Calculated properties

According to DFT (PBEsol), TaAu6Sb (P4/mmm) has a volume of 18.1 Å³ per atom.
According to vdW-DF2, Mo2HfPtSe8 (P2/m) (under 2 GPa) has a computed band gap of 0.00 eV.
At the DFT (r2SCAN) level, ordered Cd0.25Hg0.75Se0.5Te0.5 (Cmm2) (with the lattice vectors of MgHg3Se2Te2) shows a mean distance to the nearest neighbour of 2.703 Å and a mean distance from the Cd site to its 4 nearest neighbours of 2.735 Å.
According to WC, Hg2Mg4SeTe5 (P3m1) has a formation energy of -0.66 eV per atom.
At the hybrid DFT (HSE06) level, wolframite-type NiMoO4 (-3% isotropic strain within the (001) plane) shows a lattice constant a of 4.468 Å, a lattice constant b of 5.516 Å, a lattice constant c of 4.971 Å, a density of 5.927 g/cm³, a mean distance to the nearest neighbour of 1.844 Å and a shortest distance from Mo to its first shell of neighbours of 1.765 Å.
At the HSE06+D3(BJ) level, Sr2SeI2 (P-3m1) shows a computed band gap of 3.78 eV.
At the rVV10 level, HgInTeI (P3m1) (-1.6% isotropic strain within the (0001) plane) shows a volume of 37.1 Å³ per atom.
According to hybrid DFT (HSE06), CoNi2Se4 (C2/m) (+0.5% isotropic strain within the (010) plane) has a computed band gap of 0.00 eV.
At the Stillinger-Weber (force field) level, Cd2Hg4S3Se3 (Cm) (-2.4% isotropic strain within the (100) plane) shows an energy relative to the unstrained cell of 8.198 meV/atom and a mean in-plane stress, positive in tension of -2.090 GPa.
According to PET-OMat-S (machine-learned potential), CaAuBi (P4/nmm) has a lowest optical phonon at the zone centre (negative if imaginary) of 28.85 cm⁻¹.
According to rev-vdW-DF2, HgF (F-43m) has a volume of 22.0 Å³ per atom. As measured, HgF (I4/mmm) has a volume of 18.25 Å³/atom (diffraction).
According to MACE-MPA-0 (machine-learned potential), SrNiAl2 (Cmcm) (remark: without LO-TO splitting) has a highest zone-center phonon frequency of 316 cm⁻¹.
At the PET-MAD-S 1.6+D3(BJ) (machine-learned potential) level, SrCuSF (P4/nmm) shows a volume of 16.5 Å³ per atom. Experimentally, it has a volume of 16.94 Å³/atom (diffraction).
According to PET-OMat-S (machine-learned potential), Sc4PtCu2Ga (R-3m) has an elastic constant C44 of 37.39 GPa, a Poisson's ratio (Hill average) of 0.314, a longitudinal speed of sound in a polycrystal of 4.774 km/s, a transverse speed of sound in a polycrystal of 2.486 km/s and an elastic Debye temperature of 316.9 K.
At the hybrid DFT (HSE06) level, Y3InS6 (Cmc21) shows a longest distance from S to its first shell of neighbours of 2.909 Å.
At the hybrid DFT (HSE06) level, ordered Ge2ZnO2Br1.5Cl0.5 (P1) (under 8 GPa) shows a computed band gap of 2.76 eV.
According to MS-PBEl, CaAuAs (P-6m2) (-1.2% uniaxial strain parallel to [1-100]) has a density of states within about 0.2 eV of the Fermi level of 0.258 states/eV per atom, a mean Fermi velocity of 4.780 10⁵ m/s, an energy relative to the unstrained cell of 1.058 meV/atom and a uniaxial stress, positive in tension of -1.268 GPa.
At the hybrid DFT (HSE06) level, AlB6Sb7 (R3) shows a computed smallest direct gap of 2.317 eV.
At the SevenNet-l3i5 (machine-learned potential) level, CsUCuSe3 (Cmcm) (+0.5% isotropic strain within the (100) plane) shows an energy relative to the unstrained cell of 0.263 meV/atom and a mean in-plane stress, positive in tension of 0.276 GPa.
At the MACE-MPA-0 (machine-learned potential) level, ZnAl4As4Se (R3m) (remark: without LO-TO splitting) shows a highest zone-center phonon frequency of 350 cm⁻¹.
At the DFT (LDA) level, GeF4 (I-43m) shows an onset of strong absorption (10 per μm) of 5.512 eV, a reflectance at 589 nm of 4.252 %, a refractive index at 589 nm of 1.520, an extinction coefficient at 589 nm of 0.000, a refractive index at 193 nm of 1.706 and an extinction coefficient at 193 nm of 0.319.
At the r²SCAN+D3(BJ)-ATM level, Li10Zn4O9 (P42/nmc) (+0.5% isotropic strain within the (001) plane) shows a hole mass (harmonic mean over directions) of 1.939 m_e, an energy relative to the unstrained cell of 0.290 meV/atom and a mean in-plane stress, positive in tension of 0.995 GPa.
According to HSE06+D3(BJ), CO2 (C2/c) (under 3 GPa) has a mean electron effective mass of 0.68 electron masses.
According to r²SCAN+rVV10, β-O (R-3m) has a net magnetic moment of 1.00 μB per atom.